Simulation summary

Calculations on AuCd-type PtMo with DFT-r2SCAN yield a formation enthalpy of -0.35 eV atom⁻¹.
Calculations on AgTlSe (Cmce) with r2SCAN+rVV10 yield a formation enthalpy of -0.30 eV atom⁻¹. When AgTlSe (Pnma) is measured, the formation enthalpy is -74.3 kJ/mol (298 K, EMF).
Calculations on Cu2MgTh2P4 (R-3m) with DFT-r2SCAN yield a formation enthalpy of -1.03 eV atom⁻¹.
With DFT-r2SCAN, we obtain for PtMg (P213) a formation enthalpy of -0.75 eV atom⁻¹. Experimentally, PtMg (P213) has a formation enthalpy of -157 kJ/mol, or -0.816 eV per atom (give or take 0.022, at 298 K, by solution calorimetry).
Calculations on zirconium (P63/mmc) with DFT-r2SCAN yield a formation enthalpy of 0.07 eV atom⁻¹.
With DFT-PBEsol, we obtain for InHgMgY (F-43m) a formation enthalpy of -0.47 eV atom⁻¹.
Calculations on Zn2CuLi (Pmma) with DFT-r2SCAN yield a formation enthalpy of -0.14 eV atom⁻¹.
With DFT-r2SCAN, we obtain for KTlF2 (P4mm) a formation enthalpy of -2.37 eV atom⁻¹.